First-principles data

compound  space group  case  functional  result  lab value
Zr3TaTe8  #10  two-dimensional (2D) nanosheet, 1 layer  PBE+D3(BJ)  average nearest-neighbor distance 2.850 angstrom; z_max − z_min of the atomic positions 3.714 angstrom; unit-cell edge length a 3.825 angstrom; lattice parameter b 13.24 angstrom  -
HfTe2  #164  -  PBE+D3(BJ)  mean density of states in a window of roughly ±0.4 eV centred on E_F 0.281 states/eV per atom  -
SiC  #187  -  DFT (PBE)  mean atomic volume 11.1 Å³/atom  SiC (R3m): volume 10.34 Å³/atom (diffraction)
Ge3Si3N8  #5  In_{Si} (site 2 of 2), 1 in 6  DFT (PBEsol)  total spin magnetic moment of the cell 0.999 Bohr magnetons; largest local magnetic moment (spin contribution) 0.125 Bohr magnetons  -